Calculated properties

| Compound | Symmetry | Case | measured | Method | Result |
|---|---|---|---|---|---|
| tetragonal MgSb2O6 | #136 | - | optical gap = 4.3 eV (powder, optical) | HSE06 | calculated largest spacing between adjacent energy levels near the Fermi level 3.203 eV; calculated energy gap between occupied and unoccupied states 3.203 eV |
| HfWC | - | (11-20)-oriented slab, thickness ≈ 8 Å, Zr substituted for the outermost Hf | - | rev-vdW-DF2 | work function Φ 3.59 eV |